Simulation summary

Task: estimate the PBEsol result for LaLuAl2O6 (space group Imm2) (-0.5% biaxial strain in the (100) plane).
Answer: lattice constant a 5.297 Å, lattice constant b 7.417 Å, lattice constant c 5.261 Å, density 7.452 g/cm³, mean distance to the nearest neighbour 1.968 Å and shortest distance from La to its first shell of neighbours 2.315 Å

Task: estimate the PBE result for LaAg2In (space group Fm-3m).
Answer: lattice constant a 7.250 Å, density 8.183 g/cm³, mean distance to the nearest neighbour 3.139 Å, shortest distance from La to its first shell of neighbours 3.139 Å and longest distance from La to its first shell of neighbours 3.139 Å
Measurements on LaAg2In (Fm-3m) find a = 7.156 Å (diffraction).

Q: What does PBE give for InGaCdO4 (space group R3m, rhombohedral)?
A: The lattice constant a is 3.431 Å, the lattice constant c is 27.43 Å, the density is 6.429 g/cm³, the mean distance to the nearest neighbour is 2.067 Å, the shortest distance from O to its first shell of neighbours is 1.950 Å and the longest distance from O to its first shell of neighbours is 2.260 Å.

Q: What does PBE+U give for Rb2MnFeF6 (space group P4/mmm, tetragonal)?
A: The lattice constant a is 4.300 Å and the lattice constant c is 8.453 Å.

Task: estimate the r2SCAN result for a 2D sheet of ordered GaSe0.25S0.75 (-0.8% uniaxial strain in its plane, at right angles to a shortest lattice vector).
Answer: lattice constant a 3.652 Å, lattice constant b 6.254 Å, mean distance to the nearest neighbour 2.347 Å, height between the outermost atoms 4.712 Å, shortest distance from S to its first shell of neighbours 2.320 Å and longest distance from S to its first shell of neighbours 2.349 Å

Q: What does PBE give for InGaO3 (space group R-3, rhombohedral)?
A: The lattice constant a is 5.293 Å, the lattice constant c is 14.27 Å, the density is 6.692 g/cm³ and the mean distance to the nearest neighbour is 2.009 Å.

Task: estimate the PBE result for WP2 (space group Cmc21).
Answer: lattice constant a 3.188 Å, lattice constant b 11.21 Å, lattice constant c 5.003 Å, density 9.128 g/cm³, mean distance to the nearest neighbour 2.278 Å and shortest distance from W to its first shell of neighbours 2.495 Å
Experimentally, WP2 (Cmc21) has a = 3.164, c = 4.98 Å (orthorhombic Cmc2_1, powder X-ray diffraction, on the paper's own axes) and a density of 9.17 g/cm³ (MoP2 type).

Task: estimate the LDA result for Al2S3 (space group P6_1, hexagonal) (at 2 GPa).
Answer: lattice constant a 6.335 Å, lattice constant c 16.65 Å, density 2.585 g/cm³ and mean distance to the nearest neighbour 2.232 Å
In experiments on Al2S3 (P61) at ambient pressure, the density is 2.37 g/cm³. In experiments on Al2S3 (hexagonal, P61) at ambient pressure, a = 6.42, c = 17.83 Å.

Task: estimate the PBE result for Na2FeO4 (space group Cmcm, orthorhombic) (spins ferromagnetic).
Answer: lattice constant a 5.899 Å, lattice constant b 9.352 Å, lattice constant c 7.222 Å, density 2.764 g/cm³ and mean distance to the nearest neighbour 1.865 Å
As measured, Na2FeO4 (Cmcm) has a = 5.675, b = 9.349, c = 7.16 Å (powder, diffraction cell quoted from ICSD 50478, on the paper's own axes).

Task: estimate the PBEsol result for TiSO5 (space group Pnma) (+1.6% biaxial strain in the (001) plane).
Answer: lattice constant a 11.29 Å, lattice constant b 5.339 Å, lattice constant c 6.488 Å, density 2.717 g/cm³, mean distance to the nearest neighbour 1.565 Å and shortest distance from S to its first shell of neighbours 1.465 Å
In the lab, TiSO5 (Pnma) shows a = 10.953, b = 5.152, c = 6.426 Å (298 K, diffraction, on the paper's own axes). In the lab, unstrained TiSO5 (orthorhombic, Pmn21) shows a density of 2.96 g/cm³.

Task: estimate the rev-vdW-DF2 result for Pb4S2SeTe (space group Pm, monoclinic) (+0.75% biaxial strain in the (100) plane).
Answer: lattice constant a 4.357 Å, lattice constant b 4.389 Å, lattice constant c 12.49 Å, density 7.644 g/cm³, mean distance to the nearest neighbour 2.935 Å and shortest distance from S to its first shell of neighbours 2.848 Å

Q: What does PBEsol give for ZrBeSi (space group P6_3/mmc, hexagonal) (-2% biaxial strain in the (11-20) plane)?
A: The lattice constant a is 3.665 Å, the lattice constant c is 7.009 Å, the density is 5.154 g/cm³, the mean distance to the nearest neighbour is 2.320 Å, the shortest distance from Zr to its first shell of neighbours is 2.720 Å and the longest distance from Zr to its first shell of neighbours is 2.779 Å.
In experiments on unstrained ZrBeSi (filled NiAs type, P63/mmc), a = 3.71, c = 7.19 Å (X-ray diffraction) and the density is 4.95 g/cm³ (X-ray diffraction).

Task: estimate the PBE result for Ga4Al2N5P (space group P3m1, trigonal).
Answer: lattice constant a 3.282 Å, lattice constant c 16.26 Å, density 4.749 g/cm³, mean distance to the nearest neighbour 1.977 Å, shortest distance from P to its first shell of neighbours 2.222 Å and longest distance from P to its first shell of neighbours 2.387 Å

Task: estimate the r2SCAN+D3(BJ) result for AlBN2 (space group Pmm2, orthorhombic).
Answer: lattice constant a 2.751 Å, lattice constant b 6.813 Å, lattice constant c 9.929 Å, density 2.349 g/cm³, mean distance to the nearest neighbour 1.543 Å and shortest distance from B to its first shell of neighbours 1.417 Å

Task: estimate the PBE result for orthorhombic Tl2Ba2CuO6 (space group Cmce, orthorhombic).
Answer: lattice constant a 5.513 Å, lattice constant b 23.84 Å, lattice constant c 5.580 Å, density 7.635 g/cm³, mean distance to the nearest neighbour 2.152 Å and shortest distance from Tl to its first shell of neighbours 2.031 Å
When it is measured, a = 5.465, b = 23.246, c = 5.497 Å (diffraction, on the paper's own axes). When Tl2Ba2CuO6 (I4/mmm) is measured, the density is 8.06 g/cm³.

Q: What does r2SCAN give for VPt2Si3 (space group Pmc2_1, orthorhombic)?
A: The lattice constant a is 3.474 Å, the lattice constant b is 9.094 Å, the lattice constant c is 5.427 Å, the density is 10.17 g/cm³ and the mean distance to the nearest neighbour is 2.430 Å.

Q: What does PBEsol give for W3MoSi8 (space group C2/m) (-1.5% biaxial strain in the (010) plane)?
A: The lattice constant a is 8.900 Å, the lattice constant b is 9.101 Å, the lattice constant c is 4.450 Å, the density is 9.266 g/cm³, the mean distance to the nearest neighbour is 2.559 Å and the shortest distance from Si to its first shell of neighbours is 2.552 Å.

Q: What does r2SCAN give for Cd4S2SeTe (space group Cm, monoclinic) (-1% biaxial strain in the (001) plane)?
A: The lattice constant a is 15.80 Å, the lattice constant b is 4.292 Å, the lattice constant c is 7.513 Å, the density is 5.276 g/cm³, the mean distance to the nearest neighbour is 2.599 Å and the shortest distance from Se to its first shell of neighbours is 2.643 Å.

Q: What does r2SCAN give for Nb2TiWO8 (space group Cm, monoclinic) (-1.5% uniaxial strain along [001])?
A: The lattice constant a is 12.51 Å, the lattice constant b is 3.994 Å, the lattice constant c is 6.279 Å, the density is 6.011 g/cm³, the mean distance to the nearest neighbour is 1.913 Å and the shortest distance from Ti to its first shell of neighbours is 1.818 Å.

Task: estimate the PBE result for B2 TiZn.
Answer: lattice constant a 3.145 Å, density 6.043 g/cm³ and mean distance to the nearest neighbour 2.724 Å
Experiment gives TiZn (Pm-3m) a = 3.146 Å (B2 (CsCl type)).

Q: What does PBE give for SnGe2Se3 (space group P-3m1, trigonal) (+1% biaxial strain in the (0001) plane)?
A: The lattice constant a is 4.135 Å, the lattice constant c is 9.979 Å, the density is 5.630 g/cm³, the mean distance to the nearest neighbour is 2.888 Å, the shortest distance from Sn to its first shell of neighbours is 3.003 Å and the longest distance from Sn to its first shell of neighbours is 3.003 Å.

Task: estimate the PBEsol result for GdZn2 (space group P6/mmm, hexagonal) (at 3 GPa).
Answer: lattice constant a 4.407 Å, lattice constant c 3.352 Å, density 8.483 g/cm³, mean distance to the nearest neighbour 2.712 Å and mean distance from the Gd site to its 14 nearest neighbours 3.090 Å

Task: estimate the PBE+U result for Rb3LiMnO4 (space group C2/c, monoclinic).
Answer: lattice constant a 11.09 Å, lattice constant b 10.08 Å, lattice constant c 6.281 Å and β of the conventional cell 104.9 °

Q: What does PBEsol give for FePt3 (space group P4/mmm, tetragonal) (+1.5% biaxial strain in the (001) plane)?
A: The lattice constant a is 3.924 Å, the lattice constant c is 3.756 Å, the density is 18.41 g/cm³, the mean distance to the nearest neighbour is 2.716 Å, the shortest distance from Fe to its first shell of neighbours is 2.716 Å and the longest distance from Fe to its first shell of neighbours is 2.775 Å.
Experimentally, unstrained FePt3 (isoferroplatinum, Pm-3m) has a density of 18.41 g/cm³ (calculated from X-ray cell).

Q: What does PBE give for hexagonal BaTiO3 (-2% uniaxial strain along [0001])?
A: The lattice constant a is 5.789 Å, the lattice constant c is 13.77 Å, the density is 5.814 g/cm³, the mean distance to the nearest neighbour is 2.141 Å, the shortest distance from O to its first shell of neighbours is 1.958 Å and the longest distance from O to its first shell of neighbours is 2.006 Å.
Experimentally, unstrained BaTiO3 (hexagonal, P63/mmc) has a = 5.735, c = 14.05 Å and a density of 5.806 g/cm³.

Q: What does PBEsol give for hexagonal GaN (-1% uniaxial strain along [0001])?
A: The lattice constant a is 3.188 Å, the lattice constant c is 5.132 Å, the density is 6.157 g/cm³, the mean distance to the nearest neighbour is 1.943 Å, the shortest distance from Ga to its first shell of neighbours is 1.943 Å and the longest distance from Ga to its first shell of neighbours is 1.943 Å.
When unstrained GaN (P63mc) is measured, a = 3.18, c = 5.17 Å. When unstrained GaN (hexagonal, P63mc) is measured, the density is 6.109 g/cm³ (single crystal).

Q: What does PBEsol give for ZrSi2O6 (space group C2, monoclinic)?
A: The lattice constant a is 9.906 Å, the lattice constant b is 4.895 Å, the lattice constant c is 5.791 Å, the density is 2.881 g/cm³, the mean distance to the nearest neighbour is 1.668 Å and the β of the conventional cell is 92.36 °.

Q: What does PBE give for Ag2CuSn (space group Pmm2) (at 15 GPa)?
A: The lattice constant a is 4.530 Å, the lattice constant b is 5.737 Å, the lattice constant c is 4.870 Å, the density is 10.44 g/cm³, the mean distance to the nearest neighbour is 2.771 Å and the shortest distance from Ag to its first shell of neighbours is 2.753 Å.

Task: estimate the PBEsol result for ilmenite MgSnO3 (-0.5% biaxial strain in the (0001) plane).
Answer: lattice constant a 5.253 Å, lattice constant c 14.15 Å, density 5.628 g/cm³, mean distance to the nearest neighbour 2.040 Å, shortest distance from O to its first shell of neighbours 2.037 Å and longest distance from O to its first shell of neighbours 2.183 Å
Measurements on unstrained MgSnO3 (rhombohedral, R-3) find a = 5.234 Å.

Task: estimate the PBE result for Lu3V8Ru3Ga (space group Pm-3m, cubic).
Answer: lattice constant a 6.263 Å

Q: What does PBE give for ScTiN2 (space group Pmmn, orthorhombic) (+1% uniaxial strain along [010])?
A: The lattice constant a is 3.075 Å, the lattice constant b is 4.426 Å, the lattice constant c is 6.186 Å, the density is 4.768 g/cm³, the mean distance to the nearest neighbour is 2.151 Å and the shortest distance from Sc to its first shell of neighbours is 2.209 Å.

Q: What does PBEsol give for ZrTiO4 (space group I-4m2) (-2.4% uniaxial strain along [110])?
A: The lattice constant a is 3.857 Å, the lattice constant c is 10.22 Å, the density is 4.439 g/cm³, the mean distance to the nearest neighbour is 1.974 Å, the shortest distance from Ti to its first shell of neighbours is 1.965 Å and the longest distance from Ti to its first shell of neighbours is 1.967 Å.
When unstrained ZrTiO4 (orthorhombic, Pbcn) is measured, the density is 5.15 g/cm³ (theoretical density from unit cell).